Computed values

Formula, Symmetry, System, expt., Method, Remark, Result
LiZr2NiIn, No. 65, "(001) in-plane biaxial strain of +1%, no out-of-plane cell relaxation", -, PBE, -, calculated band gap 0.00 eV
NaFeO2, C2/m, +0.75% biaxial strain in the (001) plane, "unstrained NaFeO2 (β, Pna21): ordered moment 4.2 μB (for Fe, 290 K)", LAK, -, largest local magnetic moment (spin contribution) 4.127 μ_B
CrO, No. 131, "biaxial ε∥ = -0.8%, (001) plane", -, SCAN, -, cell volume per atom 11.4 Å^3/atom
MoCoZn2, P4/mmm, +4.5% shear strain between [001] and [110], -, RPBE, -, average DOS within approximately ±0.2 eV of the Fermi level 1.011 states/eV per atom; average electron speed at the Fermi level 2.639 10⁵ m/s; near-EF spin polarization -50.99 %; largest local magnetic moment (spin contribution) 1.540 μ_B
YSc2N3, P-3m1, +1% biaxial strain in the (10-10) plane, -, LDA, -, average DOS within approximately ±0.2 eV of the Fermi level 0.030 states/eV per atom
AlB2-type HfB2, P6/mmm, "+3% uniaxial strain along [0001], other dimensions held", -, PBEsol, without LO-TO splitting, ω_max(Γ) 827 1/cm
CsBa2AsBr2, P-6m2, +1.5% biaxial strain in the (0001) plane, -, PBE, -, cell volume per atom 43.1 Å^3/atom
NbMo, R-3m, -, -, PBEsol, -, average DOS within approximately ±0.2 eV of the Fermi level 0.889 states/eV per atom; average electron speed at the Fermi level 5.908 10⁵ m/s
LiScF4, R-3m, +1.5% shear strain between [0001] and [1-100], -, vdW-DF2, doubtful, me* 7.78 m_e
HfZr6TiN8, No. 10, "ε_[010] = +1.5%, uniaxial", -, r2SCAN, -, cell length a 5.543 Å; cell parameter along the b axis 3.256 Å; c-axis lattice parameter 10.60 Å; D_calc 7.798 g/cm³; mean nearest-neighbour distance 2.253 Å; shortest bond length from N to its first coordination sphere 2.220 Å
GdScO3, No. 25, -, -, PBE, -, me* 0.71 m_e
CrSi2, No. 225, -, -, MACE-MPA-0 (machine-learned potential), -, ΔE relative to P6422 468.1 meV atom⁻¹
HfSnO4, No. 13, "biaxial ε∥ = -2.4%, (010) plane", -, PBE, -, cell volume per atom 13.9 Å^3/atom
4H-SiC, -, "ε_[1-100] = +1.6%, uniaxial", "unstrained SiC (3-layer polytype, F-43m): highest zone-centre phonon 795 cm⁻¹ (Raman)", PBEsol, without LO-TO splitting, ω_max(Γ) 902 1/cm
RuCo2IrSi8, No. 47, -, -, PBEsol, -, cell volume per atom 13.7 Å^3/atom
ordered W0.5Mo0.5Se2, No. 187, "(0001) in-plane biaxial strain of +2.4%, no out-of-plane cell relaxation", "W0.5Mo0.5Se2 (monolayer, P63/mmc): optical gap 1.65 eV (monolayer, 12 K, photoluminescence)", GW (G0W0 from PBE), doubtful, calculated band gap 1.63 eV